scandium niobate (ScNbO$_4$) (space group C2/c, monoclinic) / hybrid DFT (HSE06) / calculated E$_g$: 5.0 eV [lab value: ScNbO4 (monoclinic wolframite-type, P2/c): band gap 4.8 eV (powder, UV-vis diffuse reflectance)]
ytterbium orthovanadate (YbVO$_4$) (space group I4$_1$/amd, tetragonal) / DD-r2SCANH (remark: 4f levels left out) / calculated E$_g$: 5.4 eV [lab value: optical gap 3.79 eV (at an unstated temperature, by optical absorption, on a single crystal)]
UAsS (space group I4/mmm) / HISS / calculated E$_g$: 0.0 eV [lab value: UAsS (P4/nmm): band gap 0 eV (a metal, no gap)]
K2NiF4-type strontium orthotitanate, +4.5% uniaxial strain along [110] / DFT (PBEsol) / calculated E$_g$: 1.8 eV [lab value: unstrained Sr2TiO4 (K2MgF4-type layered perovskite, I4/mmm): band gap 3.46 eV (powder, diffuse reflectance spectroscopy)]
ZrTiPd2Si4 (space group Pm), +0.75% biaxial strain in the (001) plane / DFT-LDA / calculated E$_g$: 0.0 eV
Sc$_4$Pt$_2$PdNi (space group R$\bar{3}$m, rhombohedral), at 4 GPa / SOGGA11 / calculated E$_g$: 0.0 eV
LaYAl$_2$O$_6$ (space group Imm2, orthorhombic), -0.8% uniaxial strain along [100] / HSE06@PBE / calculated E$_g$: 6.0 eV
SrMg$_5$Ge$_2$O (space group Cm, monoclinic) / DFT (PBEsol) / calculated E$_g$: 0.0 eV
Pb$_3$Au$_2$Zn$_2$P$_4$ (space group P$\bar{3}$m1, trigonal), +1.2% shear strain between [11-20] and [0001] / hybrid DFT (HSE06) / calculated E$_g$: 0.0 eV
Ti$_6$Ga$_2$N (space group Fm$\bar{3}$m, cubic) / hybrid DFT (HSE06) / calculated E$_g$: 0.0 eV
C$_{14}$H$_{14}$N$_4$S$_6$ (space group P$\bar{1}$, triclinic) / SOGGA / calculated E$_g$: 0.3 eV
Sr2CuO2Cl2 (space group I4/mmm), +1% uniaxial strain along [110] / SCAN+rVV10 / calculated E$_g$: 0.0 eV [lab value: unstrained Sr2CuO2Cl2 (I4/mmm): optical gap 2.0 eV (roughly, at the peak of the charge-transfer exciton, at an unstated temperature, from the optical absorption spectrum)]
MnP-type PdSn, +0.8% uniaxial strain along [010] / DFT (PBEsol) / calculated E$_g$: 0.0 eV [lab value: unstrained PdSn (B31, Pnma): band gap 0 eV (a metal, no gap)]
ordered Al$_{0.5}$Ga$_{0.5}$N (space group P3m1, trigonal), +2.4% uniaxial strain along [0001] / GW (G0W0@PBE) / calculated E$_g$: 4.0 eV
Al$_6$TeO$_{12}$ (space group R$\bar{3}$, rhombohedral) / hybrid DFT (HSE06) / calculated E$_g$: 5.7 eV
TmCuGe (space group P63mc) / HISS / calculated E$_g$: 0.0 eV
MnAl2TiO6 (space group R3), +1% biaxial strain in the (0001) plane, other dimensions held / LC-ωPBE (remark: not the ground state) / calculated E$_g$: 8.9 eV
ZrMnO4 (space group P21/c) / DFT (r2SCAN) (remark: doubtful) / calculated E$_g$: 1.3 eV
ordered Sr$_{0.25}$Ca$_{0.75}$S (space group Cmmm, orthorhombic) / DFT-LDA / calculated E$_g$: 2.2 eV
CaAt2 (space group P-3m1), +1% biaxial strain in the (0001) plane / r2SCAN+D3(BJ) / calculated E$_g$: 3.5 eV
C14H4Cl6N4 (space group P-1) / HSE06+D3(BJ) / calculated E$_g$: 3.3 eV
BaAl$_2$ZrO$_6$ (space group P2$_1$/c, monoclinic), at 10 GPa / hybrid DFT (HSE06) / calculated E$_g$: 5.6 eV
FrRbNaSb (space group P$\bar{3}$m1, trigonal) / B1WC / calculated E$_g$: 1.0 eV
CaMgYTaO$_6$ (space group F$\bar{4}$3m, cubic) / hybrid DFT (HSE06) / calculated E$_g$: 4.8 eV
Pt$_2$AgNiSi$_4$ (space group Pm, monoclinic) / DFT (r2SCAN) / calculated E$_g$: 0.0 eV
PdNiIn$_4$ (space group P4/mmm, tetragonal), on the lattice of PdAuIn4 / PBEsol+DMFT / calculated E$_g$: 0.0 eV
Ga4Si3GeO14 (space group R-3m) / hybrid DFT (HSE06) / calculated E$_g$: 3.4 eV
CsAuO (space group I4/mmm, tetragonal) / hybrid DFT (HSE06) / calculated E$_g$: 2.5 eV
SrCaPd$_2$Ga$_4$Si$_2$ (space group C2, monoclinic) / r2SCAN+SOC / calculated E$_g$: 0.0 eV
LuPdAl (space group Pnma, orthorhombic) / HISS / calculated E$_g$: 0.0 eV
Mg2PN3 (space group Cmc21), +1.2% uniaxial strain along [010] / AM05 / calculated E$_g$: 3.7 eV [lab value: unstrained Mg2PN3 (Cmc21): band gap 5.0 eV (powder, diffuse reflectance)]
NbCdI$_4$ (space group C2/m, monoclinic), on the lattice of VCdI4 / TASK (remark: doubtful: a missing or small moment may come from starting with too little spin, or none) / calculated E$_g$: 0.0 eV